Simulation summary

We ran DFT-HSE06 on As substituting for S (AsS) (site 2 of 2) in trigonal Cd2SSe (P3m1, No. 156) (x_As = 25%) and found that its calculated E_LUMO − E_HOMO is 0.000 eV.
When Te substituting for Se (TeSe) (site 2 of 5) in monoclinic Hf2Sn2S3Se5 (Pm, No. 6) (site fraction 1/10) is calculated with DFT-PBE (remark: doubtful: it includes the strain energy of another functional's geometry), the substitution energy is 0.31 eV.
When a (001) slab of tetragonal FeGa3 (iron trigallide) (P42/mnm, No. 136) (t_film = 9.9 Å) is calculated with DFT-PBEsol (remark: doubtful), the E_vac − E_F is 4.58 eV.
Experiment gives bulk PbSe (rocksalt, Fm-3m) a smallest direct gap of 0.29 eV (300 K, direct). We ran DFT-PBEsol on the (001) surface of rock-salt PbSe (Fm-3m) (18.3 Å film) and found that its calculated E_g (direct) is 0.674 eV.
When a 2D sheet of monoclinic ZnPS3 (C2/m, No. 12) (1 layer thick) is calculated with GLLB-SC, the hole effective mass (harmonic mean over directions) is 0.536 mₑ.
When the (010) surface of AlBN2 (Pmc21) (10.0 Å film) is calculated with HSE06@PBE, the calculated energy gap is 3.29 eV.
We ran DFT-PBEsol on orthorhombic LiC(010) surface (Immm, No. 71) (t_film = 9.6 Å) and found that its electron affinity (EA) is 3.35 eV.
When orthorhombic SnGeO4(100) surface (Cmmm, No. 65) (t_film = 9.8 Å) is calculated with DFT (LDA), the electron affinity (EA) is 7.84 eV.
When rhombohedral MoSTe (R3m, No. 160) is calculated with DFT-HSE06, the calculated energy gap is 0.94 eV.
We ran PET-OMAD-S (machine-learned potential) on trigonal Pb3SSeTe(11-20) surface (P3m1, No. 156) (t_film = 4.4 Å) and found that its surface energy per unit area is 0.25 J m⁻².
When rhombohedral Mg2GeSiO6 (R3, No. 146) is calculated with rigid-ion Morse (force field), the cell volume per atom is 9.6 Å³/atom.
When monoclinic Na2Au2PbGe (Cm, No. 8) is calculated with DFT (LDA), the electronic density of states near the Fermi level (within about 0.2 eV) is 0.281 states/eV per atom.
We ran DFT (LDA) on Sb substituting for Sn in SnSi9 (R3m) (1 in 4) and found that its calculated E_LUMO − E_HOMO is 0.000 eV.
When a (010) slab of alumotantite (aluminum tantalate) (t_film = 5.6 Å) is calculated with AM05, the electron affinity (EA) is 3.00 eV.
When the (010) surface of Ta2O5 (Pmmn) (6.5 Å film) is calculated with HSE06@PBE, the IP is 6.82 eV.
When neutral C on the Zr site (CZr) in rhombohedral ZrSiC2 (R3m, No. 160) (biaxially strained by +3.6% in the (0001) plane (ordered-cell indices), supercell of 28 atoms) is calculated with HSE06@PBE (remark: doubtful), the calculated largest gap near E_F is 0.884 eV.
When tetragonal BaPtSi3(100) surface (I4mm, No. 107) (t_film = 6.6 Å) is calculated with DFT-r2SCAN, the surface energy per unit area is 0.89 J m⁻².
We ran DFT-PBE on C substituting for N (CN) (site 3 of 4) in rhombohedral In5AlN6 (R3, No. 146) (site fraction 1/12) (remark: doubtful: the moment doesn't fit the electron count, so bands are partly filled on this k-mesh) and found that its total magnetic moment per cell is 0.751 μB and its largest on-site spin moment is 0.186 μB.
Measurements on LiBeP (P4/nmm) find a volume of 13.15 Å³/atom (diffraction). We ran PET-OMat-S (machine-learned potential) on tetragonal LiBeP (P4/nmm, No. 129) and found that its cell volume per atom is 13.0 Å³/atom.
We ran DFT-PBEsol on rhombohedral NiPt(11-20) surface (R-3m, No. 166) (t_film = 9.4 Å) and found that its E_vac − E_F is 4.96 eV.
When orthorhombic Hg2ZnS3 (Imm2, No. 44) is calculated with DFT-r2SCAN, the incompressibility is 64 GPa.
We ran vdW-DF-C09 on Sc substituting for Ca (ScCa) in 6R-calcium disilicide (x_Sc = 25%) and found that its electronic density of states near the Fermi level (within about 0.4 eV) is 0.270 states/eV per atom.
When monoclinic WMo2S6 (Cm, No. 8) is calculated with DFT-HSE06, the calculated energy gap is 1.40 eV.
When orthorhombic WTeMoO9 (Amm2, No. 38) is calculated with DFT-PBE, the cell volume per atom is 13.9 Å³/atom.